Computed values

ZnCdBa2O2S2 (P3m1, trigonal) by LDA+U (remark: doubtful) -> harmonic mean of the directional hole effective masses 0.594 m0
3R-MoSe2 (R3m), -2% uniaxial strain along [0001] by LDA -> harmonic mean of the directional hole effective masses 0.935 m0 [measured: MoSe2 (P63/mmc): hole mass = 0.6 m_e (monolayer, 80 K, micro-ARPES)]
β-beryllium monoxide by r²SCAN -> harmonic mean of the directional hole effective masses 1.238 m0
SnO2, sheet by LDA -> harmonic mean of the directional hole effective masses 3.397 m0, in-plane ⟨Y2D⟩ 130.2 N/m
CaSbAsO6 (P312) by HSE06 (remark: doubtful) -> harmonic mean of the directional hole effective masses 3.753 m0
RhCsS2 (R-3m, rhombohedral) by GGA-PBEsol -> harmonic mean of the directional hole effective masses 0.977 m0, Hill-averaged shear modulus GH 39.76 GPa, modulus of elasticity (Hill average) 100.8 GPa, elastic tensor component C11 150.9 GPa, elastic tensor component C12 45.95 GPa
C10H4N4S4 (P21/c), at 6 GPa by rVV10 (remark: doubtful) -> harmonic mean of the directional hole effective masses 0.787 m0
AlSbSe (P21/m, monoclinic) by LDA -> harmonic mean of the directional hole effective masses 0.796 m0